DFT results

When CaLa2FeO6 (space group No. 148) (at the lattice parameters of SrLa2FeO6) is calculated with DFT-PBEsol, the magnetic moment is 0.20 μB/atom.
When Ca2PbO4 (space group No. 55) is calculated with DFT-PBEsol, the lowest optical phonon at the zone centre (negative if imaginary) is 75.13 cm⁻¹, the mean electronic relative permittivity is 4.713 and the long-wavelength refractive index (mean over directions) is 2.171.
When CdPbTe2 (space group No. 160) is calculated with DFT-PBEsol, the volume is 39.6 Å³/atom.
We ran GW (G0W0@PBEsol) on CaZnO2 (space group No. 166) and found that its theoretical band gap is 4.46 eV.
When WO3 (space group Pm-3m) (+2.4% uniaxial strain along [111], other dimensions held) is calculated with DFT-r2SCAN, the energy relative to the unstrained cell is 8.127 meV/atom and the uniaxial stress, positive in tension is 8.258 GPa.
We ran SevenNet-0 (machine-learned potential) on VZr7N8 (space group No. 164) and found that its formation energy is -1.28 eV/atom.
When PbGe5 (space group No. 12) (ε_[100] = -1.5%, uniaxial) is calculated with DFT-PBE, the volume is 26.5 Å³/atom.
When KTaO3 (space group No. 148) is calculated with DFT-PBEsol, the theoretical band gap is 4.48 eV. As measured, KTaO3 (Pm-3m) has a band gap of 3.6 eV (n-type).
When CoAg2Cu (space group No. 25) (pressure: 6 GPa) is calculated with DFT-r2SCAN, the magnetic moment is 0.47 μB/atom.
When BaSrCl4 (space group No. 123) is calculated with DFT (LDA), the lowest optical phonon at the zone centre (negative if imaginary) is 73.56 cm⁻¹.
When ZrSi5N8 (space group No. 6) is calculated with HSE06@PBE, the theoretical smallest direct gap is 4.157 eV.
When Ti2TaNbCo8 (space group P3m1) is calculated with PET-OMat-S (machine-learned potential) (remark: without LO-TO splitting), the highest zone-center phonon is 361 cm-1.
We ran PBE+D3(BJ) on AuBr (space group P42/ncm) (+1.6% biaxial strain in the (001) plane, other dimensions held) (remark: without LO-TO splitting) and found that its highest zone-center phonon is 238 cm-1.
We ran PBE+D3(BJ) on Mo3ReS4Se4 (space group No. 187) (+2% (0001) biaxial strain) and found that its strain normal to the (0001) plane is -0.675 %.
We ran DFT-PBEsol on tetragonal CsO2 (space group No. 139) (pressure: 2 GPa) and found that its volume is 20.6 Å³/atom. Experimentally, CsO2 (I4/mmm) at ambient pressure has a volume of 24.55 Å³/atom (diffraction).
When PtGe4STe4 (space group No. 8) is calculated with rVV10 (remark: doubtful), the density of states within about 0.2 eV of the Fermi level is 0.103 states/eV per atom.
When MgTaNbO6 (space group No. 113) (ε_[001] = -0.8%, uniaxial) is calculated with DFT-r2SCAN, the lattice constant a is 4.738 Å, the lattice constant c is 9.114 Å, the density is 6.399 g/cm³, the mean distance to the nearest neighbour is 1.986 Å, the shortest distance from Ta to its first shell of neighbours is 1.973 Å and the longest distance from Ta to its first shell of neighbours is 1.994 Å.
When rocksalt HfN (space group No. 225) is calculated with SevenNet-0 (machine-learned potential), the volume is 11.7 Å³/atom. As measured, it has a volume of 11.53 Å³/atom (diffraction).
We ran GLLB-SC on Cd4SSeTe2 (space group No. 111) and found that its theoretical smallest direct gap is 1.200 eV.
We ran EAM (force field) on NiCuAl (space group P3m1) (remark: doubtful: it relaxed to a cell whose proportions differ from the given one's by over 8%) and found that its volume is 13.1 Å³/atom.
When Ba3HfO5 (space group I4/mcm) is calculated with DFT-PBE, the density is 6.424 g/cm³, the mean distance to the nearest neighbour is 2.312 Å, the lattice constant a is 7.445 Å, the lattice constant c is 12.51 Å and the mean distance from the Hf site to its 4 nearest neighbours is 1.953 Å.
We ran DFT-r2SCAN on Ru5Ir (space group No. 187) (remark: doubtful: the k-mesh, or the interpolation on it, may be too coarse) and found that its density of states within about 0.2 eV of the Fermi level is 0.766 states/eV per atom.
We ran BLYP on a free-standing 2D crystal of SnS (strained -0.75% along both in-plane axes) and found that its electron affinity is 2.87 eV.
When CoNiSi4 (space group No. 12) is calculated with DFT-PBE, the volume is 13.0 Å³/atom.